Relaxed structures from a DFT study of Cd on Nb's site in LiNbO3 (R3c)

They can include metastable forms and reference structures, such as a clean host or a free molecule. Learned potentials proposed many of the starting structures, and made any amorphous part.

A periodic cell (CdLi38Nb37O114, charge -2, atomic moments summing to 0.9 μB), relaxed in r2SCAN with forces of up to 0.12 eV/Å left:
190
Lattice="7.7065 10.3818 4.6279 12.8441 -1.4831 -4.6279 -5.1376 11.8649 -4.6279" pbc="T T T"
Li 7.715 10.394 -9.157
O 8.475 8.901 -7.752
O 6.03 10.46 -7.763
O 8.62 11.797 -7.774
Li 5.193 8.902 -6.899
Li 10.256 8.961 -6.899
Li 7.707 13.316 -6.945
Nb 10.271 5.948 -6.233
Nb 2.581 10.387 -6.231
Cd 7.712 10.385 -6.245
Nb 10.277 14.82 -6.234
O 12.169 3.018 -5.364
O 9.279 4.571 -5.36
O 11.943 5.749 -5.357
O 6.795 5.751 -5.357
O 1.561 9.033 -5.363
O -0.898 10.209 -5.357
O 1.886 11.932 -5.356
O 12.181 11.918 -5.36
O 6.883 12.19 -5.378
O 4.147 13.483 -5.367
O 11.96 14.653 -5.356
O 9.6 16.368 -5.358
O 11.857 17.929 -5.361
O 4.371 7.426 -5.327
O 9.594 7.454 -5.327
O 6.564 8.825 -5.304
O 11.936 8.982 -5.336
O 4.219 10.219 -5.325
O 9.627 10.195 -5.296
O 9.301 13.475 -5.334
O 6.815 14.67 -5.339
Li 10.29 2.975 -4.621
Li 7.698 7.405 -4.629
Li 12.831 7.399 -4.587
Li 2.558 7.453 -4.585
Li -0.001 11.867 -4.608
Li 5.102 11.872 -4.605
Li 10.302 11.871 -4.633
Li 7.726 16.319 -4.603
Li 12.838 16.321 -4.606
Nb 10.265 -0.012 -3.924
Nb 7.705 4.458 -3.934
Nb 12.888 4.456 -3.944
Nb -0.006 8.901 -3.918
Nb 5.237 8.892 -3.944
Nb 10.235 8.986 -3.948
Nb -2.56 13.362 -3.916
Nb 2.569 13.357 -3.924
Nb 7.711 13.357 -3.878
Nb 12.846 13.35 -3.922
Nb 10.258 17.828 -3.939
Nb 15.418 17.801 -3.913
O 3.57 3.082 -3.053
O 8.699 3.094 -3.051
O 6.029 4.277 -3.052
O 11.192 4.263 -3.056
O 11.326 7.543 -3.053
O 3.436 8.68 -3.053
O 0.7 10.444 -3.057
O 16.106 10.456 -3.054
O 8.682 11.955 -3.063
O 11.159 13.162 -3.053
O 3.263 14.897 -3.05
O 11.264 16.451 -3.061
O 8.571 -0.165 -3.05
O 5.842 1.547 -3.042
O 10.961 1.541 -3.048
O 13.853 3.081 -3.05
O 3.249 5.957 -3.022
O 8.39 5.994 -3.047
O 13.552 5.986 -3.047
O 0.97 7.534 -3.047
O 6.099 7.507 -2.951
O -1.682 8.733 -3.037
O 8.588 8.725 -3.027
O 13.77 8.742 -3.016
O 11.008 10.43 -2.955
O 5.841 10.465 -3.042
O -1.549 11.988 -3.045
O 3.582 11.999 -3.049
O 13.836 11.982 -3.047
O 0.909 13.181 -3.044
O 6.05 13.221 -2.971
O 16.3 13.187 -3.045
O -1.852 14.909 -3.048
O 8.409 14.934 -3.047
O 13.525 14.882 -3.046
O 0.991 16.422 -3.037
O 6.13 16.44 -3.038
O 16.409 16.414 -3.049
O 3.464 17.617 -3.048
O 8.596 17.641 -3.038
O 13.73 17.613 -3.038
O 10.962 19.349 -3.041
Li 7.715 1.488 -2.304
Li 0.019 5.934 -2.295
Li 5.127 5.919 -2.281
Li 15.411 5.949 -2.295
Li 10.297 5.953 -2.344
Li 2.595 10.371 -2.338
Li 7.704 10.377 -2.279
Li 12.868 10.382 -2.279
Li 0.005 14.822 -2.296
Li 10.285 14.84 -2.314
Li 15.401 14.843 -2.303
Li 5.134 14.852 -2.283
Li 7.704 19.287 -2.291
Nb 0.017 2.964 -1.604
Nb 5.148 2.969 -1.61
Nb 10.285 2.97 -1.63
Nb 7.701 7.409 -1.598
Nb 12.789 7.424 -1.636
Nb 17.982 7.429 -1.606
Nb 2.608 7.469 -1.638
Nb 0.001 11.842 -1.6
Nb 5.144 11.869 -1.599
Nb 10.301 11.857 -1.6
Nb 15.415 11.872 -1.61
Nb 2.568 16.314 -1.604
Nb 7.714 16.322 -1.601
Nb 12.815 16.34 -1.606
Nb 5.13 20.76 -1.601
O 4.168 1.602 -0.752
O 1.713 2.807 -0.769
O 1.571 6.072 -0.754
O 17.269 8.977 -0.77
O 17.088 11.711 -0.752
O 9.577 13.407 -0.752
O 11.839 14.936 -0.751
O 4.143 19.377 -0.76
O 1.898 0.061 -0.739
O 6.827 2.802 -0.732
O 4.466 4.516 -0.734
O 9.599 4.507 -0.742
O 6.74 6.039 -0.698
O 11.856 6.041 -0.725
O 4.249 7.233 -0.713
O 9.394 7.241 -0.733
O 14.512 7.226 -0.746
O 1.882 8.966 -0.719
O 7.029 8.957 -0.718
O 12.168 8.966 -0.711
O 4.164 10.495 -0.735
O 9.285 10.506 -0.724
O 14.414 10.51 -0.731
O 19.557 10.511 -0.743
O 1.706 11.694 -0.746
O 6.824 11.69 -0.721
O 11.955 11.718 -0.697
O 4.45 13.404 -0.715
O 14.722 13.411 -0.733
O 1.586 14.945 -0.726
O 6.718 14.962 -0.725
O 4.253 16.136 -0.733
O 9.383 16.155 -0.718
O 1.876 17.848 -0.747
O 7.014 17.868 -0.732
O 1.673 20.585 -0.737
Li 7.721 4.446 0.02
Li 2.578 4.474 -0.015
Li 5.142 8.897 0.018
Li 10.28 8.9 0.014
Li 15.394 8.897 -0.007
Li 2.571 13.346 0.01
Li 7.71 13.357 0.017
Li 12.848 13.367 0.016
Li 5.133 17.793 0.013
Nb 5.142 5.932 0.721
Nb 10.278 5.936 0.703
Nb 2.571 10.391 0.704
Nb 7.712 10.385 0.713
Nb 12.85 10.382 0.724
Nb 5.141 14.836 0.717
Nb 10.279 14.825 0.699
O 3.467 5.769 1.592
O 5.831 7.479 1.584
O 10.964 7.479 1.577
O 3.576 9.022 1.569
O 8.701 9.016 1.583
O 13.828 9.016 1.59
O 6.035 10.214 1.584
O 11.166 10.208 1.584
O 8.403 11.921 1.584
O 6.136 13.468 1.579
O 8.593 14.645 1.565
O 5.834 16.372 1.585
Li 7.708 7.411 2.334
Li 5.139 11.877 2.329
Li 10.289 11.869 2.335

A periodic cell (CdLi38Nb37O114, atomic moments summing to 2.5 μB), relaxed in r2SCAN with forces of up to 0.12 eV/Å left:
190
Lattice="7.7065 10.3818 4.6279 12.8441 -1.4831 -4.6279 -5.1376 11.8649 -4.6279" pbc="T T T"
Li 7.704 10.393 -9.222
O 6.007 10.437 -7.772
O 8.581 11.803 -7.776
O 8.497 8.904 -7.747
Li 10.315 8.834 -7.026
Li 5.129 8.891 -6.938
Li 7.714 13.345 -6.938
Cd 7.65 10.386 -6.327
Nb 10.264 5.947 -6.236
Nb 2.578 10.389 -6.229
Nb 10.278 14.837 -6.232
O 12.161 3.028 -5.359
O 9.596 7.526 -5.376
O 6.567 8.762 -5.364
O 1.569 9.023 -5.355
O -0.903 10.207 -5.357
O 12.16 11.943 -5.356
O 6.847 12.174 -5.379
O 4.123 13.466 -5.351
O 9.599 16.391 -5.357
O 11.854 17.929 -5.351
O 9.283 4.586 -5.347
O 6.822 5.749 -5.347
O 11.937 5.767 -5.349
O 4.466 7.475 -5.338
O 11.784 9.051 -5.349
O 4.229 10.21 -5.331
O 1.871 11.923 -5.348
O 9.276 13.505 -5.338
O 6.8 14.658 -5.33
O 11.953 14.666 -5.345
O 9.431 10.4 -5.134
Li 10.278 2.978 -4.629
Li 2.554 7.426 -4.606
Li 7.738 7.388 -4.599
Li 12.848 7.411 -4.619
Li -0.011 11.857 -4.628
Li 5.079 11.861 -4.592
Li 10.327 12.021 -4.584
Li 7.725 16.322 -4.603
Li 12.849 16.334 -4.62
Nb 10.249 -0.004 -3.927
Nb 7.702 4.442 -3.913
Nb 12.839 4.449 -3.917
Nb 10.306 8.845 -3.865
Nb 0.005 8.892 -3.93
Nb 5.124 8.893 -3.867
Nb 2.549 13.349 -3.918
Nb -2.589 13.372 -3.918
Nb 7.691 13.364 -3.888
Nb 12.861 13.359 -3.921
Nb 10.279 17.795 -3.91
Nb 15.432 17.805 -3.919
O 8.556 -0.165 -3.051
O 3.565 3.092 -3.06
O -1.677 8.698 -3.057
O 8.577 8.722 -3.077
O 13.722 8.705 -3.051
O 16.077 10.441 -3.055
O 5.859 10.453 -3.085
O 8.69 11.93 -3.12
O 11.165 13.156 -3.057
O 3.46 17.608 -3.051
O 5.821 1.542 -3.047
O 10.955 1.528 -3.027
O 8.698 3.076 -3.042
O 13.836 3.097 -3.037
O 6.03 4.278 -3.043
O 11.164 4.258 -3.038
O 3.243 5.987 -3.044
O 8.384 5.996 -3.044
O 13.535 5.984 -3.034
O 0.975 7.524 -3.045
O 6.079 7.525 -2.962
O 11.267 7.475 -3.017
O 3.412 8.715 -3.045
O 0.653 10.44 -3.034
O 10.985 10.387 -2.977
O -1.62 11.986 -3.01
O 3.564 11.988 -3.046
O 13.828 11.986 -3.046
O 0.869 13.167 -3.042
O 6.036 13.215 -2.969
O 16.296 13.179 -3.043
O -1.872 14.917 -3.045
O 3.244 14.881 -3.047
O 8.4 14.921 -3.042
O 13.539 14.892 -3.032
O 0.985 16.429 -3.043
O 6.13 16.438 -3.04
O 11.273 16.439 -3.034
O 16.41 16.41 -3.047
O 8.6 17.635 -3.041
O 13.738 17.616 -3.041
O 10.953 19.341 -3.03
Li 7.688 1.48 -2.304
Li -0.006 5.93 -2.296
Li 5.117 5.916 -2.283
Li 10.268 5.898 -2.278
Li 15.418 5.933 -2.296
Li 2.545 10.386 -2.302
Li 7.71 10.37 -2.291
Li 12.866 10.368 -2.287
Li -0.008 14.844 -2.308
Li 10.284 14.835 -2.306
Li 15.427 14.83 -2.3
Li 5.125 14.853 -2.283
Li 7.703 19.282 -2.298
Nb 0.002 2.965 -1.606
Nb 5.128 2.962 -1.604
Nb 10.258 2.951 -1.607
Nb 2.561 7.414 -1.603
Nb 7.697 7.405 -1.596
Nb 12.863 7.402 -1.586
Nb 17.981 7.425 -1.604
Nb -0.026 11.885 -1.613
Nb 5.128 11.881 -1.596
Nb 10.29 11.855 -1.607
Nb 15.406 11.866 -1.606
Nb 2.566 16.32 -1.606
Nb 7.704 16.315 -1.604
Nb 12.867 16.313 -1.61
Nb 5.128 20.765 -1.606
O 1.702 2.811 -0.776
O 17.263 8.977 -0.776
O 9.582 13.404 -0.756
O 4.141 19.374 -0.771
O 1.891 0.065 -0.747
O 4.157 1.597 -0.743
O 6.81 2.789 -0.729
O 4.456 4.517 -0.737
O 9.593 4.504 -0.741
O 6.73 6.047 -0.707
O 11.866 6.04 -0.715
O 1.563 6.051 -0.732
O 4.234 7.235 -0.726
O 9.389 7.237 -0.737
O 14.537 7.249 -0.722
O 12.165 8.946 -0.727
O 1.868 8.955 -0.731
O 7.027 8.958 -0.733
O 4.136 10.497 -0.742
O 9.273 10.509 -0.741
O 14.404 10.504 -0.737
O 19.545 10.515 -0.744
O 1.643 11.677 -0.734
O 6.809 11.683 -0.736
O 11.941 11.699 -0.72
O 17.081 11.709 -0.749
O 4.436 13.392 -0.705
O 14.725 13.411 -0.726
O 1.573 14.947 -0.726
O 6.711 14.963 -0.719
O 11.854 14.962 -0.741
O 4.248 16.127 -0.734
O 9.387 16.146 -0.732
O 1.872 17.845 -0.748
O 7.017 17.863 -0.739
O 1.672 20.584 -0.74
Li 7.708 4.442 0.02
Li 2.57 4.458 0.006
Li 5.134 8.896 0.015
Li 10.274 8.901 0.013
Li 15.408 8.908 0.015
Li 2.556 13.34 0.018
Li 7.7 13.35 0.013
Li 12.841 13.356 0.021
Li 5.136 17.796 0.004
Nb 5.13 5.932 0.718
Nb 10.278 5.937 0.709
Nb 2.561 10.373 0.705
Nb 7.702 10.382 0.709
Nb 12.845 10.372 0.719
Nb 5.134 14.842 0.721
Nb 10.266 14.833 0.7
O 3.456 5.773 1.585
O 5.816 7.478 1.577
O 10.962 7.474 1.573
O 3.552 9.013 1.572
O 8.696 9.016 1.572
O 13.82 9.01 1.588
O 6.022 10.208 1.573
O 11.159 10.202 1.571
O 8.388 11.927 1.575
O 6.129 13.473 1.576
O 8.592 14.658 1.565
O 5.822 16.371 1.605
Li 7.703 7.412 2.321
Li 5.129 11.87 2.316
Li 10.274 11.867 2.319

A periodic cell (CdLi38Nb37O114, charge +2, atomic moments summing to 0.8 μB), relaxed in r2SCAN:
190
Lattice="7.7065 10.3818 4.6279 12.8441 -1.4831 -4.6279 -5.1376 11.8649 -4.6279" pbc="T T T"
O 8.577 8.859 -7.79
O 5.96 10.392 -7.826
O 8.598 11.789 -7.709
Li 10.378 8.813 -7.099
Li 7.74 13.408 -7.105
Li 5.115 8.883 -6.933
Cd 7.661 10.257 -6.486
Nb 10.269 5.939 -6.249
Nb 2.599 10.379 -6.21
Nb 10.279 14.836 -6.222
O 12.167 3.027 -5.359
O 9.574 7.583 -5.4
O 6.575 8.736 -5.359
O 6.808 14.692 -5.415
O 9.284 4.598 -5.341
O 6.828 5.74 -5.33
O 11.92 5.793 -5.326
O 4.453 7.453 -5.327
O 1.577 9.016 -5.338
O 11.712 9.091 -5.343
O -0.898 10.201 -5.338
O 4.252 10.199 -5.315
O 1.884 11.913 -5.338
O 12.139 11.951 -5.347
O 4.172 13.428 -5.322
O 9.244 13.498 -5.315
O 11.942 14.656 -5.329
O 9.597 16.386 -5.344
O 11.855 17.919 -5.336
O 7.275 11.703 -4.92
Li 10.286 2.988 -4.709
Li 2.561 7.421 -4.586
Li 7.731 7.376 -4.588
Li 12.9 7.409 -4.639
Li -0.017 11.853 -4.624
Li 12.839 16.314 -4.633
Li 7.733 16.479 -4.624
Li 5.051 11.801 -4.475
Li 10.371 12.08 -4.527
O 8.323 11.065 -4.123
Nb 7.568 13.691 -4.005
Nb 10.244 -0.021 -3.933
Nb 7.66 4.463 -3.943
Nb 12.828 4.455 -3.915
Nb 10.313 8.728 -3.858
Nb 0.031 8.898 -3.911
Nb 2.544 13.341 -3.906
Nb -2.588 13.368 -3.913
Nb 12.879 13.356 -3.908
Nb 10.306 17.785 -3.892
Nb 15.43 17.771 -3.939
Nb 5.112 8.85 -3.847
O 8.672 3.029 -3.058
O 3.567 3.068 -3.051
O 11.15 4.231 -3.059
O 8.572 8.643 -3.085
O -1.664 8.675 -3.058
O 13.698 8.691 -3.06
O 10.799 10.457 -3.149
O 8.599 12.04 -3.073
O 6.175 16.402 -3.062
O 8.553 -0.188 -3.045
O 5.806 1.524 -3.046
O 10.988 1.465 -2.964
O 13.846 3.114 -3.037
O 6.027 4.26 -3.035
O 8.396 5.944 -3.016
O 3.245 5.955 -3.019
O 13.517 5.993 -3.022
O 11.243 7.444 -2.974
O 0.98 7.514 -3.034
O 6.083 7.49 -2.955
O 3.399 8.69 -3.042
O 0.653 10.437 -2.998
O 5.797 10.406 -3.016
O 16.074 10.435 -3.049
O -1.614 11.989 -3.009
O 3.56 11.983 -3.029
O 13.826 11.972 -3.034
O 11.175 13.143 -3.043
O 0.87 13.166 -3.021
O 6.014 13.228 -3.03
O 16.304 13.163 -3.035
O -1.884 14.901 -3.02
O 3.242 14.875 -3.038
O 8.479 14.923 -2.988
O 13.552 14.894 -3.025
O 0.986 16.416 -3.022
O 11.299 16.418 -3.022
O 16.411 16.399 -3.046
O 3.472 17.586 -3.04
O 8.615 17.612 -3.028
O 13.771 17.633 -3.001
O 10.962 19.322 -3.006
Li 7.629 1.426 -2.316
Li 0.017 5.911 -2.3
Li 5.105 5.894 -2.254
Li 15.432 5.911 -2.305
Li 2.552 10.372 -2.289
Li 12.873 10.353 -2.311
Li -0.018 14.84 -2.294
Li 10.327 14.796 -2.269
Li 15.435 14.816 -2.315
Li 5.107 14.862 -2.257
Li 7.717 19.276 -2.28
Li 10.272 5.854 -2.221
Li 7.64 10.264 -2.215
Nb 10.122 2.932 -1.706
Nb 5.123 2.945 -1.591
Nb 0.003 2.96 -1.608
Nb 2.562 7.401 -1.59
Nb 7.698 7.369 -1.576
Nb 12.908 7.41 -1.567
Nb 17.981 7.417 -1.602
Nb 10.344 11.822 -1.585
Nb -0.029 11.897 -1.599
Nb 5.128 11.877 -1.582
Nb 15.411 11.85 -1.596
Nb 2.571 16.303 -1.597
Nb 7.712 16.349 -1.558
Nb 12.851 16.299 -1.603
Nb 5.138 20.758 -1.597
O 12.158 8.964 -0.757
O 17.26 8.975 -0.798
O 9.283 10.479 -0.763
O 9.588 13.367 -0.782
O 4.146 19.36 -0.781
O 1.891 0.06 -0.741
O 4.151 1.588 -0.725
O 1.687 2.803 -0.743
O 6.823 2.763 -0.733
O 4.452 4.493 -0.719
O 9.614 4.468 -0.731
O 1.545 6.05 -0.726
O 6.723 6.013 -0.695
O 11.857 6.069 -0.719
O 4.233 7.217 -0.714
O 9.385 7.2 -0.715
O 14.55 7.251 -0.686
O 7.034 8.937 -0.734
O 1.879 8.953 -0.727
O 4.126 10.511 -0.716
O 14.418 10.485 -0.724
O 19.548 10.511 -0.738
O 1.622 11.676 -0.705
O 6.813 11.674 -0.741
O 11.981 11.674 -0.731
O 17.087 11.706 -0.735
O 4.448 13.405 -0.71
O 14.724 13.397 -0.725
O 1.574 14.936 -0.712
O 11.864 14.938 -0.729
O 6.72 14.967 -0.715
O 4.251 16.125 -0.724
O 9.393 16.141 -0.705
O 1.875 17.836 -0.735
O 7.007 17.873 -0.721
O 1.676 20.568 -0.742
Li 7.705 4.423 0.042
Li 2.558 4.46 0.009
Li 5.143 8.887 0.022
Li 10.274 8.883 0.023
Li 15.432 8.908 0.028
Li 2.566 13.327 0.031
Li 7.711 13.34 0.001
Li 12.85 13.324 0.041
Li 5.137 17.807 0.005
Nb 5.135 5.916 0.73
Nb 10.289 5.92 0.727
Nb 12.862 10.335 0.733
Nb 2.565 10.366 0.715
Nb 7.714 10.373 0.712
Nb 5.138 14.833 0.728
Nb 10.273 14.817 0.711
O 3.457 5.752 1.605
O 5.813 7.465 1.585
O 10.97 7.454 1.588
O 3.546 9.003 1.583
O 8.706 9.012 1.575
O 13.831 8.986 1.61
O 6.032 10.189 1.572
O 11.168 10.182 1.572
O 8.396 11.914 1.58
O 6.129 13.463 1.58
O 8.593 14.633 1.561
O 5.819 16.366 1.636
Li 7.713 7.408 2.314
Li 10.275 11.845 2.32
Li 5.135 11.85 2.313
Li 7.696 10.372 4.552

A periodic cell (CdLi38Nb37O114, charge -4, atomic moments summing to 0.9 μB), relaxed in r2SCAN:
190
Lattice="7.7065 10.3818 4.6279 12.8441 -1.4831 -4.6279 -5.1376 11.8649 -4.6279" pbc="T T T"
Li 7.709 10.381 -9.133
O 8.483 8.882 -7.766
O 6.031 10.465 -7.773
O 8.619 11.794 -7.77
Li 5.203 8.892 -6.916
Li 10.259 8.946 -6.911
Li 7.675 13.294 -6.907
Nb 2.576 10.386 -6.254
Nb 10.266 14.822 -6.253
Nb 10.267 5.948 -6.247
Cd 7.712 10.376 -6.213
O 12.172 3.005 -5.363
O 9.273 4.561 -5.364
O 6.788 5.745 -5.368
O 11.937 5.727 -5.353
O 1.574 9.026 -5.365
O 1.887 11.932 -5.364
O 12.191 11.896 -5.365
O 4.151 13.502 -5.369
O 11.957 14.629 -5.353
O 9.608 16.373 -5.368
O 11.86 17.93 -5.377
O 4.352 7.412 -5.337
O 9.596 7.447 -5.328
O 6.558 8.787 -5.312
O 11.962 8.957 -5.336
O -0.92 10.186 -5.341
O 4.22 10.213 -5.332
O 9.666 10.176 -5.306
O 6.91 12.168 -5.311
O 9.306 13.479 -5.318
O 6.808 14.774 -5.318
Li 10.289 2.974 -4.609
Li 2.553 7.438 -4.589
Li 7.695 7.391 -4.631
Li 12.837 7.38 -4.59
Li -0.002 11.85 -4.614
Li 5.128 11.893 -4.635
Li 10.31 11.862 -4.626
Li 7.741 16.321 -4.589
Li 12.837 16.316 -4.617
Nb 12.894 4.452 -3.958
Nb -0.006 8.871 -3.961
Nb 5.24 8.893 -3.966
Nb 10.241 8.991 -3.956
Nb 7.662 13.267 -3.975
Nb 10.262 17.827 -3.954
Nb 10.272 0.001 -3.92
Nb 7.71 4.447 -3.942
Nb 2.579 13.345 -3.939
Nb -2.566 13.353 -3.919
Nb 12.85 13.352 -3.942
Nb 15.433 17.789 -3.925
O 8.571 -0.155 -3.058
O 3.569 3.073 -3.058
O 8.685 3.098 -3.053
O 6.024 4.277 -3.058
O 11.184 4.267 -3.063
O 8.386 5.996 -3.057
O 11.338 7.529 -3.059
O 3.43 8.663 -3.059
O 0.692 10.429 -3.075
O 16.109 10.449 -3.057
O 3.572 11.985 -3.058
O 13.843 11.974 -3.053
O 0.913 13.176 -3.058
O 16.293 13.19 -3.054
O -1.849 14.904 -3.055
O 3.267 14.89 -3.053
O 8.368 14.948 -3.053
O 13.53 14.873 -3.054
O 0.991 16.415 -3.05
O 11.258 16.44 -3.076
O 3.45 17.619 -3.064
O 8.6 17.648 -3.056
O 13.723 17.594 -3.053
O 10.971 19.35 -3.053
O 5.849 1.55 -3.044
O 10.956 1.56 -3.046
O 13.847 3.067 -3.039
O 3.252 5.943 -3.018
O 13.561 5.976 -3.046
O 0.973 7.512 -3.042
O -1.676 8.701 -3.03
O 8.586 8.725 -3.041
O 13.78 8.742 -3.021
O 5.835 10.448 -3.035
O -1.551 11.98 -3.047
O 8.703 11.957 -3.02
O 11.184 13.15 -3.033
O 16.404 16.39 -3.043
O 6.097 16.458 -3.022
O 6.091 7.502 -2.95
O 11.018 10.419 -2.946
O 6.021 13.209 -2.944
Li 10.293 5.954 -2.353
Li 7.729 1.497 -2.305
Li 0.018 5.925 -2.296
Li 5.132 5.916 -2.282
Li 15.418 5.945 -2.299
Li 2.593 10.358 -2.349
Li 7.708 10.377 -2.291
Li 12.868 10.387 -2.273
Li 0.007 14.813 -2.304
Li 5.134 14.842 -2.284
Li 10.255 14.826 -2.349
Li 15.398 14.836 -2.301
Li 7.698 19.275 -2.298
Nb 2.6 7.465 -1.66
Nb 0.025 2.956 -1.615
Nb 5.153 2.966 -1.618
Nb 10.319 3 -1.617
Nb 7.702 7.407 -1.615
Nb 12.791 7.42 -1.65
Nb 17.989 7.444 -1.614
Nb 0.008 11.819 -1.617
Nb 5.15 11.885 -1.614
Nb 10.265 11.866 -1.626
Nb 15.414 11.865 -1.624
Nb 2.57 16.306 -1.623
Nb 7.739 16.254 -1.649
Nb 12.814 16.339 -1.619
Nb 5.113 20.756 -1.616
O 4.176 1.598 -0.758
O 1.72 2.808 -0.775
O 9.572 4.539 -0.757
O 14.518 7.224 -0.755
O 17.265 8.982 -0.776
O 1.713 11.689 -0.757
O 17.092 11.715 -0.763
O 11.84 14.926 -0.755
O 1.867 17.831 -0.758
O 7.047 17.85 -0.753
O 4.14 19.346 -0.765
O 1.893 0.063 -0.741
O 6.828 2.807 -0.737
O 4.464 4.511 -0.74
O 6.743 6.035 -0.709
O 11.857 6.045 -0.724
O 1.571 6.061 -0.743
O 4.243 7.222 -0.71
O 9.395 7.258 -0.744
O 7.025 8.949 -0.718
O 1.878 8.957 -0.723
O 12.174 8.953 -0.709
O 4.156 10.491 -0.746
O 9.281 10.488 -0.701
O 14.422 10.505 -0.733
O 19.559 10.51 -0.744
O 6.81 11.684 -0.708
O 11.938 11.685 -0.677
O 4.43 13.397 -0.705
O 9.574 13.409 -0.74
O 14.715 13.4 -0.736
O 1.597 14.934 -0.737
O 6.711 14.953 -0.718
O 4.255 16.13 -0.742
O 9.395 16.145 -0.723
O 1.673 20.579 -0.734
Li 7.72 4.446 0.01
Li 2.584 4.469 -0.008
Li 5.14 8.898 0.006
Li 10.286 8.901 0.021
Li 15.392 8.897 -0.01
Li 2.564 13.339 0.01
Li 7.707 13.348 0.012
Li 12.84 13.348 0
Li 5.16 17.778 -0.008
Nb 5.143 5.937 0.707
Nb 10.271 5.933 0.69
Nb 2.583 10.383 0.684
Nb 7.727 10.377 0.691
Nb 12.845 10.398 0.705
Nb 5.137 14.829 0.711
Nb 10.285 14.817 0.687
O 3.477 5.764 1.592
O 5.837 7.47 1.578
O 10.957 7.48 1.565
O 3.575 9.015 1.558
O 8.687 8.996 1.601
O 13.828 9.013 1.584
O 6.032 10.202 1.585
O 11.18 10.194 1.609
O 8.408 11.913 1.587
O 6.132 13.462 1.577
O 8.595 14.641 1.561
O 5.838 16.355 1.582
Li 7.705 7.399 2.339
Li 5.141 11.867 2.325
Li 10.294 11.859 2.334

A periodic cell (CdLi16Nb15O48, charge +1), relaxed in r2SCAN with forces of up to 0.36 eV/Å left:
80
Lattice="-5.1376 -8.8986 0 -10.2753 0 0 -5.1376 -2.9662 -9.2559" pbc="T T T"
Li -12.867 -7.435 -9.163
Li -7.831 -7.449 -9.215
Li -10.181 -3.021 -9.22
Nb -17.624 -10.307 -8.724
Nb -15.572 -6.072 -8.693
O -14.48 -3.085 -8.634
Nb -12.843 -10.341 -8.488
Nb -10.292 -5.898 -8.482
O -14.416 -4.309 -7.919
O -14.55 -10.525 -7.628
O -17.293 -8.824 -7.619
O -12.188 -8.758 -7.632
O -9.304 -7.299 -7.624
O -14.438 -7.159 -7.626
O -11.952 -6.052 -7.6
O -6.846 -6.08 -7.624
O -9.573 -4.363 -7.642
O -11.857 -2.82 -7.627
O -6.762 -2.78 -7.647
Li -7.655 -4.374 -7.028
Li -15.372 -8.855 -6.88
Li -12.766 -4.352 -6.794
Li -10.441 -8.685 -6.71
Nb -7.76 -7.432 -6.186
Nb -12.874 -7.327 -6.196
Nb -10.258 -2.946 -6.192
Cd -5.144 -2.924 -6.169
O -16.089 -10.313 -5.293
O -11.082 -10.053 -5.265
O -8.729 -8.801 -5.344
O -13.875 -8.724 -5.345
O -16.353 -7.592 -5.298
O -11.22 -7.498 -5.273
O -8.505 -5.924 -5.276
O -13.571 -5.83 -5.297
O -6.202 -4.594 -5.326
O -11.208 -4.328 -5.323
O -13.516 -3.124 -5.287
O -8.569 -3.126 -5.331
Li -12.907 -10.343 -4.798
Li -10.358 -5.916 -4.66
Li -7.709 -10.366 -4.617
Li -15.377 -5.977 -4.578
Nb -7.571 -4.544 -4.091
Nb -10.394 -8.964 -3.894
Nb -15.421 -8.876 -3.924
Nb -12.878 -4.313 -3.929
O -6.915 -2.927 -3.07
O -14.748 -7.372 -2.954
O -9.556 -7.319 -3.038
O -11.816 -5.756 -3.023
O -9.362 -4.512 -3.013
O -4.154 -1.358 -2.995
O -9.253 -1.308 -2.984
O -6.755 -9.057 -2.922
O -6.735 -5.811 -2.936
O -4.227 -4.648 -2.941
O -12.135 -2.869 -2.943
O -11.983 -8.987 -2.827
Li -12.854 -7.287 -2.575
Li -10.291 -2.877 -2.373
Li -5.06 -3.004 -2.251
Li -7.704 -7.433 -2.218
Nb -10.1 -5.838 -1.88
Nb -7.607 -1.728 -1.741
Nb -5.184 -5.884 -1.56
Nb -2.643 -1.486 -1.578
Li -15.581 -8.886 -0.978
O -8.712 -2.878 -0.773
O -8.387 -8.834 -0.687
O -11.154 -7.317 -0.714
O -6.185 -7.254 -0.709
O -8.626 -6.077 -0.703
O -11.021 -4.438 -0.662
O -5.842 -4.368 -0.661
O -3.586 -2.864 -0.679
O -11.188 -1.675 -0.705
O -6.021 -1.678 -0.687
O -13.537 -8.934 -0.578
O -13.825 -6.238 -0.531
